Simulation summary

When CsCl-type MgLi is calculated with r2SCAN, the density of states within about 0.4 eV of the Fermi level is 0.384 states/eV per atom.
We ran rVV10 on 1T-hafnium ditelluride and found that its elastic constant C33 is 41.04 GPa, its elastic constant C44 is 14.15 GPa and its Poisson's ratio (Hill average) is 0.226.
When Hf2Ti2In2AlGa (Pmm2, No. 25) (superlattice with a 2 + 2 repeat) is calculated with PBEsol, the density of states within about 0.4 eV of the Fermi level is 0.735 states/eV per atom.
When FePtAuCu (I-4m2, No. 119) is calculated with PBEsol, the magnetic moment is 0.88 μB/atom.
We ran HSE06 on Sc2SeSF2 (P4mm, No. 99) (superlattice with a 1 + 1 repeat) and found that its hole mass (harmonic mean over directions) is 0.468 m_e.
We ran LDA on L10 NiPt (P4/mmm, No. 123) and found that its magnetic moment is 0.29 μB/atom. Experimentally, Ni0.5Pt0.5 (alloy, Fm-3m) has a saturation moment per atom of 0.22 μB (average moment per atom).
We ran r2SCAN on Sc4SnGeS2 (P2/m, No. 10) (superlattice with a 1 + 1 repeat) and found that its density of states within about 0.4 eV of the Fermi level is 0.577 states/eV per atom.
When TiNiGeSi (Pm, No. 6) is calculated with r2SCAN (remark: doubtful: it includes the strain energy of another functional's geometry), the formation energy is -0.36 eV/atom.
When In2SeS (P4/mmm, No. 123) (superlattice with a 1 + 1 repeat) is calculated with PBEsol, the volume is 23.2 Å³/atom.
We ran PET-OMat-S (machine-learned potential) on Cr8InGa (P4/n) (2 + 2 superlattice) and found that its shear modulus (Hill average) is 77.88 GPa, its Young's modulus (Hill average) is 205.4 GPa, its Poisson's ratio (Hill average) is 0.319, its longitudinal speed of sound in a polycrystal is 6.098 km/s, its transverse speed of sound in a polycrystal is 3.144 km/s and its elastic Debye temperature is 449.8 K.
We ran r2SCAN on Ti2ON (P-62m, No. 189) (superlattice with a 2 + 2 repeat) and found that its volume is 10.4 Å³/atom.
When Re2AlGaSi2 (P4mm) (1 + 1 superlattice) is calculated with LDA (remark: doubtful: the gap is so narrow that the bands may be inverted), the electron effective mass is 0.51 m_e.